Simulation summary

formula & space group & case & method & remark & result & expt. \\
\hline
LaYSc2O6 & R3 & - & PBEsol & - & a-axis lattice constant 5.778 Å; unit-cell edge length c 14.82 Å & - \\
Co2Cu & P-3m1 & - & PBEsol & - & a-axis lattice constant 2.473 Å; unit-cell edge length c 6.119 Å; D$_{calc}$ 9.295 g/cm3; average nearest-neighbor distance ⟨d$_{NN}$⟩ 2.421 Å; minimum interatomic distance 2.395 Å & - \\
γ-CuTi-type AgTi & - & hafnium replacing titanium (Hf$_{\mathrm{Ti}}$), 12.5% Hf & PBEsol & - & a-axis lattice constant 2.903 Å; unit-cell edge length c 8.023 Å; mean distance between the dopant and its 12 nearest neighbours 2.889 Å; change in average atomic volume 1.950 % & - \\
Fe$_2$Th & Fd$\bar{3}$m & hafnium replacing thorium (Hf$_{\mathrm{Th}}$), 25% Hf & r2SCAN & - & a-axis lattice constant 7.375 Å; mean distance between the dopant and its 16 nearest neighbours 3.059 Å; change in average atomic volume -4.127 % & - \\
Cd$_2$BaP$_2$ & P$\bar{3}$m1 & germanium replacing phosphorus (Ge$_{\mathrm{P}}$), 1 in 12 & PBE & - & a-axis lattice constant 4.462 Å; unit-cell edge length c 7.638 Å; mean distance between the dopant and its 4 nearest neighbours 2.739 Å; change in average atomic volume 0.773 % & - \\
CeIr2Si2 & Cmme & Ga substituting for Si (5-fold site), 1 in 12 & LDA & - & a-axis lattice constant 5.808 Å; cell parameter along the b axis 5.818 Å; unit-cell edge length c 9.772 Å; mean distance between the dopant and its 5 nearest neighbours 2.481 Å; change in average atomic volume 0.693 % & - \\
TaSe$_2$ & P6$_3$/mmc & arsenic replacing selenium (As$_{\mathrm{Se}}$), 1 in 16 & PBE+D3(BJ) & - & a-axis lattice constant 3.424 Å; unit-cell edge length c 12.58 Å; mean distance between the dopant and its 3 nearest neighbours 2.577 Å; change in average atomic volume -0.535 % & - \\
MoReS4 & - & sheet & PBEsol & - & a-axis lattice constant 3.082 Å; cell parameter along the b axis 5.461 Å; average nearest-neighbor distance ⟨d$_{NN}$⟩ 2.380 Å; thickness between the outermost atoms 3.297 Å; mean nearest-neighbour (NN) distance of sulfur for a coordination number of 3 2.397 Å & - \\
cubic perovskite ZrBaO$_3$ & - & - & PBEsol & - & a-axis lattice constant 4.185 Å & a = 4.193 Å (cubic perovskite) \\
GeSb$_2$Se$_2$Te$_2$ & R3m & - & rVV10 & - & a-axis lattice constant 4.226 Å; unit-cell edge length c 40.62 Å & - \\
InGaS2 & P63mc & - & PBE+D3(BJ) & - & a-axis lattice constant 3.720 Å; unit-cell edge length c 15.84 Å; D$_{calc}$ 4.350 g/cm3; average nearest-neighbor distance ⟨d$_{NN}$⟩ 2.440 Å; average spacing between adjacent layers 7.919 Å & - \\
Mo$_2$S$_3$Se & P2$_1$/m & - & r2SCAN+D3(BJ) & - & a-axis lattice constant 5.541 Å; cell parameter along the b axis 3.201 Å; unit-cell edge length c 12.55 Å; D$_{calc}$ 5.476 g/cm3; average nearest-neighbor distance ⟨d$_{NN}$⟩ 2.419 Å; angle between the a and c axes of the conventional cell 90.45 degrees & - \\
Ga$_3$AlAs$_2$Bi$_2$ & P3m1 & - & PBE & - & a-axis lattice constant 4.293 Å; unit-cell edge length c 14.20 Å & - \\
HgCdS$_2$ & P3m1 & - & PBEsol & - & a-axis lattice constant 4.149 Å; unit-cell edge length c 6.748 Å & - \\
TiS & P63/mmc & - & PBE & - & a-axis lattice constant 3.259 Å; unit-cell edge length c 6.465 Å; D$_{calc}$ 4.464 g/cm3; average nearest-neighbor distance ⟨d$_{NN}$⟩ 2.480 Å; minimum interatomic distance 2.480 Å & a = 3.299, c = 6.38 Å (diffraction), density 4.57 g/cm³ (x-ray) \\
ilmenite-type LiAsO$_3$ & - & bismuth replacing arsenic (Bi$_{\mathrm{As}}$), 1 in 8 & LDA & - & a-axis lattice constant 4.887 Å; unit-cell edge length c 13.93 Å; mean distance between the dopant and its 6 nearest neighbours 2.082 Å; change in average atomic volume 3.807 % & - \\
Nb$_2$Se$_3$Te & P3m1 & antimony replacing selenium (Sb$_{\mathrm{Se}}$) (site 1 of 3), under +1% of biaxial strain in the (0001) plane, 8.33% Sb & PBE+D3(BJ) & - & a-axis lattice constant 3.507 Å; unit-cell edge length c 12.33 Å; mean distance between the dopant and its 3 nearest neighbours 2.816 Å; change in average atomic volume -0.598 % & - \\
alpha-FeF$_3$ & - & chlorine replacing fluorine (Cl$_{\mathrm{F}}$), 1 in 24 & r2SCAN & not the ground state & a-axis lattice constant 5.100 Å; unit-cell edge length c 13.55 Å; mean distance between the dopant and its 2 nearest neighbours 2.283 Å; change in average atomic volume 4.329 % & - \\
Y$_2$O$_3$ & R$\bar{3}$c & - & PBEsol & - & a-axis lattice constant 5.753 Å; unit-cell edge length c 14.95 Å; D$_{calc}$ 5.252 g/cm3; average nearest-neighbor distance ⟨d$_{NN}$⟩ 2.224 Å; mean nearest-neighbour (NN) distance of yttrium for a coordination number of 6 2.280 Å & Y2O3 (Ia-3): density 5.01 g/cm³ (298 K) \\
Hg$_2$CdTe$_3$ & P3m1 & - & r2SCAN & - & a-axis lattice constant 4.650 Å; unit-cell edge length c 11.37 Å; D$_{calc}$ 6.990 g/cm3; average nearest-neighbor distance ⟨d$_{NN}$⟩ 2.844 Å; minimum interatomic distance 2.842 Å & - \\
fcc Au & - & - & PBE & - & a-axis lattice constant 4.154 Å & a = 4.08 Å (fcc) \\
Ge$_2$SiN$_4$ & R3m & carbon replacing nitrogen (C$_{\mathrm{N}}$) (site 4 of 4), 6.25% C & PBEsol & - & a-axis lattice constant 5.709 Å; unit-cell edge length c 14.12 Å; mean distance between the dopant and its 4 nearest neighbours 1.959 Å; change in average atomic volume 0.976 % & - \\
Nb$_3$Zr$_2$HfN$_6$ & Pm & - & PBEsol & - & a-axis lattice constant 3.054 Å; cell parameter along the b axis 5.461 Å; unit-cell edge length c 8.067 Å & - \\
MgZnF4 & P-421m & Li substituting for Zn, 1 in 4 & PBE & - & a-axis lattice constant 4.714 Å; unit-cell edge length c 6.228 Å; mean distance between the dopant and its 6 nearest neighbours 2.076 Å; change in average atomic volume -1.934 % & - \\
SnSSe & Pmn2$_1$ & - & PBE+D3(BJ) & - & a-axis lattice constant 3.750 Å; cell parameter along the b axis 6.477 Å; unit-cell edge length c 11.87 Å; D$_{calc}$ 5.292 g/cm3; average nearest-neighbor distance ⟨d$_{NN}$⟩ 2.627 Å; average spacing between adjacent layers 5.935 Å & - \\
WHfO$_4$ & P4/mmm & - & PBEsol & - & a-axis lattice constant 3.538 Å; unit-cell edge length c 4.865 Å & - \\
TaRhO$_4$ & I4$_1$md & - & PBEsol & - & a-axis lattice constant 6.692 Å; unit-cell edge length c 5.952 Å; D$_{calc}$ 8.669 g/cm3; average nearest-neighbor distance ⟨d$_{NN}$⟩ 1.963 Å; mean nearest-neighbour (NN) distance of rhodium for a coordination number of 6 2.018 Å & - \\
SbSeI & Pnma & sulfur replacing selenium (S$_{\mathrm{Se}}$), 1 in 8 & PBE+D3(BJ) & - & a-axis lattice constant 8.598 Å; cell parameter along the b axis 4.104 Å; unit-cell edge length c 10.39 Å; mean distance between the dopant and its 3 nearest neighbours 2.634 Å; change in average atomic volume -0.700 % & - \\
ZrHfGe$_2$O$_8$ & I$\bar{4}$ & gallium replacing germanium (Ga$_{\mathrm{Ge}}$) (site 2 of 2), 1 in 4 & PBE & - & a-axis lattice constant 4.934 Å; unit-cell edge length c 10.64 Å; mean distance between the dopant and its 4 nearest neighbours 1.879 Å; change in average atomic volume 0.879 % & - \\
B1 AlN & - & - & r2SCAN & - & a-axis lattice constant 4.034 Å; D$_{calc}$ 4.149 g/cm3; average nearest-neighbor distance ⟨d$_{NN}$⟩ 2.017 Å; mean nearest-neighbour (NN) distance of nitrogen for a coordination number of 6 2.017 Å & a = 4.045 Å (powder); AlN (wurtzite, P63mc): density 3.27 g/cm³ (ceramic) \\
SnLiSr & P6$_3$/mmc & indium replacing tin (In$_{\mathrm{Sn}}$), 25% In & PBEsol & - & a-axis lattice constant 5.069 Å; unit-cell edge length c 14.98 Å; mean distance between the dopant and its 3 nearest neighbours 2.938 Å; change in average atomic volume 1.403 % & - \\
rock-salt GaN & - & - & PBE & - & a-axis lattice constant 4.273 Å & - \\